First-principles data

With r2SCAN+D3(BJ), we obtain for C4H10Se [P1, triclinic] a m_h* (harmonic average over directions) of 3.878 mₑ.
With DFT (PBEsol), we obtain for CsCdBiBr6 [P-31c] a m_h* (harmonic average over directions) of 6.352 mₑ.
Calculations on C13H6F3I2N [P212121, orthorhombic] with r2SCAN+D3(BJ) (remark: doubtful) yield a m_h* (harmonic average over directions) of 1.992 mₑ.
Calculations on CsScTe2 [Ama2, orthorhombic] with TPSS (remark: doubtful) yield a m_h* (harmonic average over directions) of 1.745 mₑ.
With TASK, we obtain for Cs4Mg2Cd2Sb3As [Fmm2, orthorhombic] (at p = 1.5 GPa) a m_h* (harmonic average over directions) of 0.483 mₑ.
Calculations on AsH4Br [P4/nmm, tetragonal] (in the PH4Br lattice) with HSE06+D3 (remark: doubtful) yield a m_h* (harmonic average over directions) of 1.629 mₑ.
With DFT (PBEsol), we obtain for In3Al3As4P2 [Cm, monoclinic] (at p = 2 GPa) a m_h* (harmonic average over directions) of 0.209 mₑ.
Calculations on orthorhombic FeSi2 ((010) in-plane biaxial strain of -1%) with DFT (PBEsol) yield a m_h* (harmonic average over directions) of 0.259 mₑ, an energy relative to the unstrained structure of 3.097 meV/atom and a mean in-plane stress (negative in compression) of -4.147 GPa. In experiments on unstrained FeSi2 (Cmce), the hole mass is 0.9 m_e (multi-band fit to Udono's measured conductivity).